La3Re2O9 (P-1): theory against experiment

Volume
- calculated, r²SCAN+rVV10: 13.77 Å³/atom
- calculated, DFT-r2SCAN: 13.92 Å³/atom
- expt.: 13.81 Å³/atom (diffraction)